## CsPaO3 (Pm-3m), temperature: 300
r²SCAN results
κL along the highest-κ direction at 300 K (r2SCAN, BTE): 8.34 W m⁻¹ K⁻¹
isotropic average of the lattice thermal conductivity tensor at 300 K without isotopic disorder (phonon Boltzmann equation, r2SCAN meta-GGA): 8.35 W m⁻¹ K⁻¹
four-phonon (4ph) share of scattering among the phonons responsible for heat transport at 300 K from the Peierls–Boltzmann equation in r2SCAN: 9.5 %
mean free path above which phonons carry half of the heat at 300 K (Boltzmann transport, r²SCAN): 16.1 nm
lattice thermal conductivity κa at 300 K from r2SCAN BTE calculations: 8.34 W m⁻¹ K⁻¹
lattice thermal conductivity along the b axis at 300 K (BTE, r2SCAN): 8.34 W m⁻¹ K⁻¹

## ZnBeSe₂ (I-42d), temperature: 300
r²SCAN+rVV10 results
κL along the highest-κ direction at 300 K (r2SCAN, BTE): 18.74 W m⁻¹ K⁻¹
isotropic average of the lattice thermal conductivity tensor at 300 K without isotopic disorder (phonon Boltzmann equation, r2SCAN meta-GGA): 19.94 W m⁻¹ K⁻¹
four-phonon (4ph) share of scattering among the phonons responsible for heat transport at 300 K from the Peierls–Boltzmann equation in r2SCAN: 8.5 %
mean free path above which phonons carry half of the heat at 300 K (Boltzmann transport, r²SCAN): 176.9 nm
lattice thermal conductivity κa at 300 K from r2SCAN BTE calculations: 18.74 W m⁻¹ K⁻¹
lattice thermal conductivity along the b axis at 300 K (BTE, r2SCAN): 18.74 W m⁻¹ K⁻¹

## ThMnSbN (P4/nmm), temperature: 300
r²SCAN results
remark: without scattering by spins
κL along the highest-κ direction at 300 K (r2SCAN, BTE): 10.56 W m⁻¹ K⁻¹
isotropic average of the lattice thermal conductivity tensor at 300 K without isotopic disorder (phonon Boltzmann equation, r2SCAN meta-GGA): 7.94 W m⁻¹ K⁻¹
lattice thermal conductivity κa at 300 K from r2SCAN BTE calculations: 10.56 W m⁻¹ K⁻¹
lattice thermal conductivity along the b axis at 300 K (BTE, r2SCAN): 10.56 W m⁻¹ K⁻¹
c-axis lattice thermal conductivity at 300 K from the Boltzmann transport equation with r2SCAN: 2.62 W m⁻¹ K⁻¹

## VIrGe (F-43m), temperature: 300, grain: 20
r²SCAN+rVV10 results
κL along the highest-κ direction at 300 K (r2SCAN, BTE): 35.23 W m⁻¹ K⁻¹
isotropic average of the lattice thermal conductivity tensor at 300 K without isotopic disorder (phonon Boltzmann equation, r2SCAN meta-GGA): 36.11 W m⁻¹ K⁻¹
four-phonon (4ph) share of scattering among the phonons responsible for heat transport at 300 K from the Peierls–Boltzmann equation in r2SCAN: 3.3 %
mean free path above which phonons carry half of the heat at 300 K (Boltzmann transport, r²SCAN): 111.4 nm
lattice thermal conductivity κa at 300 K from r2SCAN BTE calculations: 35.23 W m⁻¹ K⁻¹
lattice thermal conductivity along the b axis at 300 K (BTE, r2SCAN): 35.23 W m⁻¹ K⁻¹

## SmRh₃O₆ (C2/m), temperature: 300
r²SCAN results
κL along the highest-κ direction at 300 K (r2SCAN, BTE): 27.50 W m⁻¹ K⁻¹
isotropic average of the lattice thermal conductivity tensor at 300 K without isotopic disorder (phonon Boltzmann equation, r2SCAN meta-GGA): 18.30 W m⁻¹ K⁻¹
four-phonon (4ph) share of scattering among the phonons responsible for heat transport at 300 K from the Peierls–Boltzmann equation in r2SCAN: 4.2 %
mean free path above which phonons carry half of the heat at 300 K (Boltzmann transport, r²SCAN): 26.9 nm
lattice thermal conductivity κa at 300 K from r2SCAN BTE calculations: 27.50 W m⁻¹ K⁻¹
lattice thermal conductivity along the b axis at 300 K (BTE, r2SCAN): 19.60 W m⁻¹ K⁻¹

## ordered CdSb₀.₅As₀.₅ (Pca2₁), temperature: 300
r²SCAN+rVV10 results
κL along the highest-κ direction at 300 K (r2SCAN, BTE): 1.34 W m⁻¹ K⁻¹
isotropic average of the lattice thermal conductivity tensor at 300 K without isotopic disorder (phonon Boltzmann equation, r2SCAN meta-GGA): 1.13 W m⁻¹ K⁻¹
four-phonon (4ph) share of scattering among the phonons responsible for heat transport at 300 K from the Peierls–Boltzmann equation in r2SCAN: 15.0 %
mean free path above which phonons carry half of the heat at 300 K (Boltzmann transport, r²SCAN): 73.9 nm
lattice thermal conductivity κa at 300 K from r2SCAN BTE calculations: 1.34 W m⁻¹ K⁻¹
lattice thermal conductivity along the b axis at 300 K (BTE, r2SCAN): 1.02 W m⁻¹ K⁻¹

## BeGeN₂ (Pna2₁), temperature: 300
r²SCAN results
κL along the highest-κ direction at 300 K (r2SCAN, BTE): 68.94 W m⁻¹ K⁻¹
isotropic average of the lattice thermal conductivity tensor at 300 K without isotopic disorder (phonon Boltzmann equation, r2SCAN meta-GGA): 79.80 W m⁻¹ K⁻¹
four-phonon (4ph) share of scattering among the phonons responsible for heat transport at 300 K from the Peierls–Boltzmann equation in r2SCAN: 1.0 %
mean free path above which phonons carry half of the heat at 300 K (Boltzmann transport, r²SCAN): 305.6 nm
lattice thermal conductivity κa at 300 K from r2SCAN BTE calculations: 66.04 W m⁻¹ K⁻¹
lattice thermal conductivity along the b axis at 300 K (BTE, r2SCAN): 68.86 W m⁻¹ K⁻¹

## MgCo2O4 (P2/m)
r²SCAN results
κL along the highest-κ direction at 300 K (r2SCAN, BTE): 47.10 W m⁻¹ K⁻¹
r2SCAN-calculated κph/CLTE at T = 300 K: 4.33 MW/m

## Hf₂Co₂SnTe (P-4m2), temperature: 300
r²SCAN+rVV10 results
κL along the highest-κ direction at 300 K (r2SCAN, BTE): 18.25 W m⁻¹ K⁻¹
isotropic average of the lattice thermal conductivity tensor at 300 K without isotopic disorder (phonon Boltzmann equation, r2SCAN meta-GGA): 19.04 W m⁻¹ K⁻¹
four-phonon (4ph) share of scattering among the phonons responsible for heat transport at 300 K from the Peierls–Boltzmann equation in r2SCAN: 3.0 %
mean free path above which phonons carry half of the heat at 300 K (Boltzmann transport, r²SCAN): 52.0 nm
lattice thermal conductivity κa at 300 K from r2SCAN BTE calculations: 18.25 W m⁻¹ K⁻¹
lattice thermal conductivity along the b axis at 300 K (BTE, r2SCAN): 18.25 W m⁻¹ K⁻¹

## Tl2Sr2Pb2Mg3Ge4Se16 (I-42d), temperature: 300
r²SCAN results
κL along the highest-κ direction at 300 K (r2SCAN, BTE): 0.35 W m⁻¹ K⁻¹
isotropic average of the lattice thermal conductivity tensor at 300 K without isotopic disorder (phonon Boltzmann equation, r2SCAN meta-GGA): 0.35 W m⁻¹ K⁻¹
four-phonon (4ph) share of scattering among the phonons responsible for heat transport at 300 K from the Peierls–Boltzmann equation in r2SCAN: 16.8 %
mean free path above which phonons carry half of the heat at 300 K (Boltzmann transport, r²SCAN): 30.3 nm
lattice thermal conductivity κa at 300 K from r2SCAN BTE calculations: 0.35 W m⁻¹ K⁻¹
lattice thermal conductivity along the b axis at 300 K (BTE, r2SCAN): 0.35 W m⁻¹ K⁻¹

## kesterite Ag₂ZnSnTe₄, temperature: 300
r²SCAN results
κL along the highest-κ direction at 300 K (r2SCAN, BTE): 1.78 W m⁻¹ K⁻¹
isotropic average of the lattice thermal conductivity tensor at 300 K without isotopic disorder (phonon Boltzmann equation, r2SCAN meta-GGA): 1.74 W m⁻¹ K⁻¹
four-phonon (4ph) share of scattering among the phonons responsible for heat transport at 300 K from the Peierls–Boltzmann equation in r2SCAN: 25.3 %
mean free path above which phonons carry half of the heat at 300 K (Boltzmann transport, r²SCAN): 118.1 nm
lattice thermal conductivity κa at 300 K from r2SCAN BTE calculations: 1.71 W m⁻¹ K⁻¹
lattice thermal conductivity along the b axis at 300 K (BTE, r2SCAN): 1.71 W m⁻¹ K⁻¹

## Cd₂AsI (Pmc2₁)
r²SCAN+rVV10 results
κL along the highest-κ direction at 300 K (r2SCAN, BTE): 0.93 W m⁻¹ K⁻¹

## Sc₂O₃ (R-3c), temperature: 300
r²SCAN results
κL along the highest-κ direction at 300 K (r2SCAN, BTE): 15.82 W m⁻¹ K⁻¹
isotropic average of the lattice thermal conductivity tensor at 300 K without isotopic disorder (phonon Boltzmann equation, r2SCAN meta-GGA): 15.79 W m⁻¹ K⁻¹
four-phonon (4ph) share of scattering among the phonons responsible for heat transport at 300 K from the Peierls–Boltzmann equation in r2SCAN: 3.5 %
mean free path above which phonons carry half of the heat at 300 K (Boltzmann transport, r²SCAN): 51.7 nm
lattice thermal conductivity κa at 300 K from r2SCAN BTE calculations: 15.82 W m⁻¹ K⁻¹
lattice thermal conductivity along the b axis at 300 K (BTE, r2SCAN): 15.82 W m⁻¹ K⁻¹
experiment: Sc2O3 (Ia-3): thermal conductivity 17 W/(m K) (polycrystal, 300 K)

## AlSiSe (R-3m), temperature: 300
r²SCAN+rVV10 results
κL along the highest-κ direction at 300 K (r2SCAN, BTE): 36.02 W m⁻¹ K⁻¹
isotropic average of the lattice thermal conductivity tensor at 300 K without isotopic disorder (phonon Boltzmann equation, r2SCAN meta-GGA): 27.30 W m⁻¹ K⁻¹
four-phonon (4ph) share of scattering among the phonons responsible for heat transport at 300 K from the Peierls–Boltzmann equation in r2SCAN: 8.0 %
mean free path above which phonons carry half of the heat at 300 K (Boltzmann transport, r²SCAN): 83.0 nm
lattice thermal conductivity κa at 300 K from r2SCAN BTE calculations: 36.02 W m⁻¹ K⁻¹
lattice thermal conductivity along the b axis at 300 K (BTE, r2SCAN): 36.02 W m⁻¹ K⁻¹

## RbTlAl₂O₄ (Pmn2₁)
r²SCAN results
κL along the highest-κ direction at 300 K (r2SCAN, BTE): 2.68 W m⁻¹ K⁻¹

## LaNb₃O₆ (P6₃22), temperature: 300
r²SCAN results
κL along the highest-κ direction at 300 K (r2SCAN, BTE): 34.65 W m⁻¹ K⁻¹
isotropic average of the lattice thermal conductivity tensor at 300 K without isotopic disorder (phonon Boltzmann equation, r2SCAN meta-GGA): 26.38 W m⁻¹ K⁻¹
four-phonon (4ph) share of scattering among the phonons responsible for heat transport at 300 K from the Peierls–Boltzmann equation in r2SCAN: 2.3 %
mean free path above which phonons carry half of the heat at 300 K (Boltzmann transport, r²SCAN): 36.7 nm
lattice thermal conductivity κa at 300 K from r2SCAN BTE calculations: 34.65 W m⁻¹ K⁻¹
lattice thermal conductivity along the b axis at 300 K (BTE, r2SCAN): 34.65 W m⁻¹ K⁻¹

## ZnGaSnAs₃ (Cm), temperature: 300
r²SCAN+rVV10 results
κL along the highest-κ direction at 300 K (r2SCAN, BTE): 21.86 W m⁻¹ K⁻¹
isotropic average of the lattice thermal conductivity tensor at 300 K without isotopic disorder (phonon Boltzmann equation, r2SCAN meta-GGA): 19.81 W m⁻¹ K⁻¹
four-phonon (4ph) share of scattering among the phonons responsible for heat transport at 300 K from the Peierls–Boltzmann equation in r2SCAN: 10.0 %
mean free path above which phonons carry half of the heat at 300 K (Boltzmann transport, r²SCAN): 246.3 nm
lattice thermal conductivity κa at 300 K from r2SCAN BTE calculations: 18.49 W m⁻¹ K⁻¹
lattice thermal conductivity along the b axis at 300 K (BTE, r2SCAN): 21.86 W m⁻¹ K⁻¹

## delafossite CuGaO2 (R-3m), temperature: 300
r²SCAN results
κL along the highest-κ direction at 300 K (r2SCAN, BTE): 41.89 W m⁻¹ K⁻¹
isotropic average of the lattice thermal conductivity tensor at 300 K without isotopic disorder (phonon Boltzmann equation, r2SCAN meta-GGA): 30.10 W m⁻¹ K⁻¹
four-phonon (4ph) share of scattering among the phonons responsible for heat transport at 300 K from the Peierls–Boltzmann equation in r2SCAN: 14.8 %
mean free path above which phonons carry half of the heat at 300 K (Boltzmann transport, r²SCAN): 120.1 nm
lattice thermal conductivity κa at 300 K from r2SCAN BTE calculations: 23.39 W m⁻¹ K⁻¹
lattice thermal conductivity along the b axis at 300 K (BTE, r2SCAN): 23.39 W m⁻¹ K⁻¹

## HfCl₂ (P6₃/mmc), temperature: 300
r²SCAN+rVV10 results
κL along the highest-κ direction at 300 K (r2SCAN, BTE): 69.93 W m⁻¹ K⁻¹
isotropic average of the lattice thermal conductivity tensor at 300 K without isotopic disorder (phonon Boltzmann equation, r2SCAN meta-GGA): 52.01 W m⁻¹ K⁻¹
four-phonon (4ph) share of scattering among the phonons responsible for heat transport at 300 K from the Peierls–Boltzmann equation in r2SCAN: 7.2 %
mean free path above which phonons carry half of the heat at 300 K (Boltzmann transport, r²SCAN): 153.9 nm
lattice thermal conductivity κa at 300 K from r2SCAN BTE calculations: 69.93 W m⁻¹ K⁻¹
lattice thermal conductivity along the b axis at 300 K (BTE, r2SCAN): 69.93 W m⁻¹ K⁻¹

## SiB₄O₈ (Pba2), temperature: 300
r²SCAN results
κL along the highest-κ direction at 300 K (r2SCAN, BTE): 53.47 W m⁻¹ K⁻¹
isotropic average of the lattice thermal conductivity tensor at 300 K without isotopic disorder (phonon Boltzmann equation, r2SCAN meta-GGA): 50.96 W m⁻¹ K⁻¹
four-phonon (4ph) share of scattering among the phonons responsible for heat transport at 300 K from the Peierls–Boltzmann equation in r2SCAN: 4.8 %
mean free path above which phonons carry half of the heat at 300 K (Boltzmann transport, r²SCAN): 209.6 nm
lattice thermal conductivity κa at 300 K from r2SCAN BTE calculations: 53.47 W m⁻¹ K⁻¹
lattice thermal conductivity along the b axis at 300 K (BTE, r2SCAN): 49.45 W m⁻¹ K⁻¹

## pyrochlore Nd₂Sn₂O₇, temperature: 300, grain: 20
r²SCAN results
κL along the highest-κ direction at 300 K (r2SCAN, BTE): 5.77 W m⁻¹ K⁻¹
isotropic average of the lattice thermal conductivity tensor at 300 K without isotopic disorder (phonon Boltzmann equation, r2SCAN meta-GGA): 5.81 W m⁻¹ K⁻¹
four-phonon (4ph) share of scattering among the phonons responsible for heat transport at 300 K from the Peierls–Boltzmann equation in r2SCAN: 7.1 %
mean free path above which phonons carry half of the heat at 300 K (Boltzmann transport, r²SCAN): 89.1 nm
lattice thermal conductivity κa at 300 K from r2SCAN BTE calculations: 5.77 W m⁻¹ K⁻¹
lattice thermal conductivity along the b axis at 300 K (BTE, r2SCAN): 5.77 W m⁻¹ K⁻¹

## AgInS2 (Pna21), temperature: 300
r²SCAN+rVV10 results
κL along the highest-κ direction at 300 K (r2SCAN, BTE): 0.80 W m⁻¹ K⁻¹
isotropic average of the lattice thermal conductivity tensor at 300 K without isotopic disorder (phonon Boltzmann equation, r2SCAN meta-GGA): 0.78 W m⁻¹ K⁻¹
four-phonon (4ph) share of scattering among the phonons responsible for heat transport at 300 K from the Peierls–Boltzmann equation in r2SCAN: 31.5 %
mean free path above which phonons carry half of the heat at 300 K (Boltzmann transport, r²SCAN): 17.4 nm
lattice thermal conductivity κa at 300 K from r2SCAN BTE calculations: 0.74 W m⁻¹ K⁻¹
lattice thermal conductivity along the b axis at 300 K (BTE, r2SCAN): 0.78 W m⁻¹ K⁻¹

## GaGeSiP (R3m), temperature: 300, grain: 20
r²SCAN results
κL along the highest-κ direction at 300 K (r2SCAN, BTE): 80.33 W m⁻¹ K⁻¹
isotropic average of the lattice thermal conductivity tensor at 300 K without isotopic disorder (phonon Boltzmann equation, r2SCAN meta-GGA): 91.98 W m⁻¹ K⁻¹
four-phonon (4ph) share of scattering among the phonons responsible for heat transport at 300 K from the Peierls–Boltzmann equation in r2SCAN: 10.8 %
mean free path above which phonons carry half of the heat at 300 K (Boltzmann transport, r²SCAN): 532.2 nm
lattice thermal conductivity κa at 300 K from r2SCAN BTE calculations: 77.43 W m⁻¹ K⁻¹
lattice thermal conductivity along the b axis at 300 K (BTE, r2SCAN): 77.43 W m⁻¹ K⁻¹

## Au₃NbTe₄ (Fmm2)
r²SCAN+rVV10 results
κL along the highest-κ direction at 300 K (r2SCAN, BTE): 0.74 W m⁻¹ K⁻¹

## marcasite-type RuSb2 (Pnnm)
r²SCAN results
κL along the highest-κ direction at 300 K (r2SCAN, BTE): 24.55 W m⁻¹ K⁻¹

## B₂AsP (I-42d)
r²SCAN results
κL along the highest-κ direction at 300 K (r2SCAN, BTE): 263.17 W m⁻¹ K⁻¹
r2SCAN gain in phonon thermal conductivity at 300 K with all elements monoisotopic: 4.3 %

## ordered In₀.₅Ga₀.₅Te (R3m), temperature: 300
r²SCAN+rVV10 results
κL along the highest-κ direction at 300 K (r2SCAN, BTE): 10.19 W m⁻¹ K⁻¹
isotropic average of the lattice thermal conductivity tensor at 300 K without isotopic disorder (phonon Boltzmann equation, r2SCAN meta-GGA): 7.38 W m⁻¹ K⁻¹
four-phonon (4ph) share of scattering among the phonons responsible for heat transport at 300 K from the Peierls–Boltzmann equation in r2SCAN: 14.3 %
mean free path above which phonons carry half of the heat at 300 K (Boltzmann transport, r²SCAN): 76.6 nm
lattice thermal conductivity κa at 300 K from r2SCAN BTE calculations: 10.19 W m⁻¹ K⁻¹
lattice thermal conductivity along the b axis at 300 K (BTE, r2SCAN): 10.19 W m⁻¹ K⁻¹

## Cs₂LiBiO₃ (P2₁/m)
r²SCAN results
κL along the highest-κ direction at 300 K (r2SCAN, BTE): 1.17 W m⁻¹ K⁻¹

## Al₄GeO₈ (P4₂/nnm)
r²SCAN results
κL along the highest-κ direction at 300 K (r2SCAN, BTE): 32.80 W m⁻¹ K⁻¹

## AgHg₂AlTe₄ (I-42m), temperature: 300
r²SCAN+rVV10 results
κL along the highest-κ direction at 300 K (r2SCAN, BTE): 0.62 W m⁻¹ K⁻¹
isotropic average of the lattice thermal conductivity tensor at 300 K without isotopic disorder (phonon Boltzmann equation, r2SCAN meta-GGA): 0.56 W m⁻¹ K⁻¹
four-phonon (4ph) share of scattering among the phonons responsible for heat transport at 300 K from the Peierls–Boltzmann equation in r2SCAN: 39.1 %
mean free path above which phonons carry half of the heat at 300 K (Boltzmann transport, r²SCAN): 15.7 nm
lattice thermal conductivity κa at 300 K from r2SCAN BTE calculations: 0.62 W m⁻¹ K⁻¹
lattice thermal conductivity along the b axis at 300 K (BTE, r2SCAN): 0.62 W m⁻¹ K⁻¹

## phenakite (Be₂SiO₄), temperature: 300
r²SCAN results
κL along the highest-κ direction at 300 K (r2SCAN, BTE): 81.01 W m⁻¹ K⁻¹
isotropic average of the lattice thermal conductivity tensor at 300 K without isotopic disorder (phonon Boltzmann equation, r2SCAN meta-GGA): 61.08 W m⁻¹ K⁻¹
four-phonon (4ph) share of scattering among the phonons responsible for heat transport at 300 K from the Peierls–Boltzmann equation in r2SCAN: 2.6 %
mean free path above which phonons carry half of the heat at 300 K (Boltzmann transport, r²SCAN): 167.1 nm
lattice thermal conductivity κa at 300 K from r2SCAN BTE calculations: 50.35 W m⁻¹ K⁻¹
lattice thermal conductivity along the b axis at 300 K (BTE, r2SCAN): 50.35 W m⁻¹ K⁻¹

## V₂O₅ (Pnma)
r²SCAN+rVV10 results
κL along the highest-κ direction at 300 K (r2SCAN, BTE): 7.51 W m⁻¹ K⁻¹